Simulation summary

RuB [P-6m2], +2.4% biaxial strain parallel to (11-20); r2SCAN meta-GGA; density of states within about 0.2 eV of the Fermi energy 0.271 states/eV per atom; mean magnitude of the group velocity on the Fermi surface 6.734 10⁵ m/s; elastic strain energy 24.94 meV/atom; average of the two in-plane principal stresses (tension taken as positive) 15.96 GPa
Al8P4As3Sb [P3m1], uniaxial ε_[11-20] = -2.25%, ε⊥ = 0; r2SCAN meta-GGA; average nearest-neighbor distance 2.398 Å; shortest center-to-vertex distance in the Sb coordination polyhedron 2.539 Å; first-shell Sb bond distance (max.) 2.639 Å
W2SO5 [P4mm], +0.5% biaxial strain parallel to (110); DFT (PBEsol) (remark: doubtful: it relaxed to a cell whose proportions differ from the given one's by over 8%); elastic strain energy 0.561 meV/atom; average of the two in-plane principal stresses (tension taken as positive) 0.997 GPa
ZnO [R3m]; HSEsol; atomic volume 11.6 Å³ per atom [expt.: ZnO (P63mc): volume 11.90 Å³/atom (293 K, diffraction)]
Ga2Ag2TeSe3 [C2]; r2SCAN meta-GGA; ω_max(Γ) of the simulation cell 233.6 cm-1
Pt4Sn3SiS4 [P1]; DFT-LDA (remark: doubtful: it includes the strain energy of another functional's geometry); E_form -0.71 eV atom⁻¹
NaLa2NbO6 [R3]; HSE06 hybrid DFT; incompressibility 67 GPa
MgSrPdAg [R3m]; SevenNet-0 (machine-learned potential); E_form -0.46 eV atom⁻¹
ScIn2GaN4 [C2/m], +1.5% biaxial strain in the (010) plane; r2SCAN+D3(BJ); ⟨ε∞⟩ 8.836; direction-averaged n(0) 2.973
In2MgTe4 [I4/m]; PET-OMAD-S (machine-learned potential); lowest optical-branch frequency at the BZ center (negative for an imaginary mode) 30.48 cm-1
Zn3Se2Te [Imm2]; Stillinger-Weber (force field); incompressibility 75 GPa
CuAuSrSi2 [I-4m2]; optB88-vdW; E_form -0.43 eV atom⁻¹
Ba9TeSe2 [C2/m]; PET-OMAD-S (machine-learned potential); E_form -0.87 eV atom⁻¹
V2WC3 [Amm2]; PET-OMat-S (machine-learned potential); atomic volume 9.7 Å³ per atom
PtLi2H6 [Fm-3m], under biaxial strain of +3.6% in the (001) plane, other dimensions fixed; CHGNet 0.3.0 (machine-learned potential); elastic strain energy 3.680 meV/atom; average of the two in-plane principal stresses (tension taken as positive) 1.484 GPa
AgLiB2Te4 [I-4]; HSE06 hybrid DFT (remark: without LO-TO splitting); highest optical phonon frequency at Γ 552 cm-1